AuCrS2 (gold chromium sulfide) in R-3m | r2SCAN | maximum spin magnetic moment on a single atom: 2.957 μ_B
rocksalt GdN, -0.5% biaxial strain in the (110) plane | r²SCAN+D3(BJ) | maximum spin magnetic moment on a single atom: 6.790 μ_B; vs experiment: GdN (Fm-3m): ordered moment 7 μB (film, 79.4 nm, for Gd, SQUID saturation magnetisation)
MgMnO2 in R3m | PBE | maximum spin magnetic moment on a single atom: 4.397 μ_B
VMoO5 (vanadium molybdenum oxide), two-dimensional crystal, +1% uniaxial strain in its plane, at right angles to a shortest lattice vector | r2SCAN (remark: doubtful) | maximum spin magnetic moment on a single atom: 0.631 μ_B
CaVS3 (calcium vanadium sulfide) in P4mm, spins ferromagnetic | PBE | maximum spin magnetic moment on a single atom: 1.049 μ_B
NiBr2 (nickel bromide) in R-3m, +2.4% biaxial strain in the (0001) plane, other dimensions held | PBE | maximum spin magnetic moment on a single atom: 1.412 μ_B; vs experiment: unstrained NiBr2 (R-3m): ordered moment 2 μB (for Ni)
ordered Na0.5Li0.5FeF3 in Amm2, spins alternating (100) planes | PBEsol0 | maximum spin magnetic moment on a single atom: 3.734 μ_B
Ca2LaFeO6 (calcium lanthanum iron oxide) in R-3, -1.2% biaxial strain in the (0001) plane | PBE | maximum spin magnetic moment on a single atom: 2.325 μ_B | strain energy Es: 3.387 meV/atom | mean in-plane normal stress in the tension-positive convention: -3.368 GPa